Li9MgCo2O3 (P-3m1, #164); PBEsol; V/N 11.9 Å^3/atom
Cu8Si3Ge (I4mm); PET-OMAD-S (machine-learned potential); V/N 12.7 Å^3/atom
MgNi5 (Cmmm, #65); r2SCAN+rVV10; V/N 11.2 Å^3/atom
Y2ScGa6 (P6/mmm, #191); PBEsol; V/N 19.1 Å^3/atom
CaLa2Zn (Immm, #71); r2SCAN+SOC; V/N 31.5 Å^3/atom
Cu2Ga4P2SeS3 (C2, #5); HSE06; V/N 20.0 Å^3/atom
Cd2MgZnTe4 (Amm2, #38); r²SCAN; V/N 33.1 Å^3/atom
Fe3In (P63/mmc, #194); r²SCAN; V/N 14.1 Å^3/atom
Sr2Sc2Ag2TeSe5 (Cm, #8); r²SCAN; V/N 25.7 Å^3/atom
SrPb3Cu2O4F4 (Amm2, #38); PBEsol; V/N 14.7 Å^3/atom
NbCl4 (niobium tetrachloride) (C2/m, #12); r2SCAN+D3(BJ); V/N 24.2 Å^3/atom; vs observed: volume 24.57 Å³/atom (diffraction)
wolframite-type magnesium molybdate; CHGNet 0.3.0 (machine-learned potential); V/N 11.4 Å^3/atom; vs observed: MgMoO4 (C2/m): volume 13.23 Å³/atom (293 K, diffraction)
Hf4Ti4Ni3Pd (Pm, #6); r2SCAN+rVV10; V/N 16.8 Å^3/atom
orthorhombic perovskite scandium aluminate; r²SCAN; V/N 9.3 Å^3/atom; vs observed: volume 9.30 Å³/atom (293 K, diffraction)
Hg3SSe2 (Cmc21); PBEsol; V/N 27.6 Å^3/atom
BaSrSi4 (P2/m, #10); PBEsol; V/N 23.7 Å^3/atom
TlCuBiCl6 (C2); r²SCAN; V/N 30.6 Å^3/atom
La2NiPtSn (Pm, #6); PBEsol; V/N 23.2 Å^3/atom
Ca2Pt2Pd2P3 (I-4m2, #119); PET-MAD-S 1.6 (machine-learned potential); V/N 17.9 Å^3/atom
GeSiO4 (P-421m, #113); rigid-ion Morse (force field); V/N 8.9 Å^3/atom
Sc3As2S (C2/m, #12); HSE12s; V/N 19.5 Å^3/atom
HfTi2ZrO (P4/mmm, #123); r²SCAN; V/N 16.3 Å^3/atom
L12 ZrPt3; PBEsol; V/N 16.0 Å^3/atom; vs observed: volume 15.88 Å³/atom (diffraction)
Ag4Zn4In3Ga (P3m1); PET-MAD-S 1.6 (machine-learned potential); V/N 18.2 Å^3/atom
Ga3N2P (C2, #5); PET-MAD-S 1.6 (machine-learned potential); V/N 13.9 Å^3/atom
La3YSc2O6 (C2/m); PBEsol; V/N 19.4 Å^3/atom
TiHfPd6 (P4/mmm, #123); r²SCAN; V/N 15.3 Å^3/atom
Ba2FeCu3Ga10 (Cm, #8); PET-OMat-S (machine-learned potential); V/N 19.3 Å^3/atom
Ba2Zn2Se3S (Pm, #6); PBEsol; V/N 33.1 Å^3/atom
Mg2CdHgSe4 (Cm, #8); HSE06; V/N 27.7 Å^3/atom
ScInGa2Al3N7 (Cm, #8); r²SCAN; V/N 11.9 Å^3/atom
LuCl2Br (C2/m, #12); r2SCAN+D3(BJ); V/N 29.9 Å^3/atom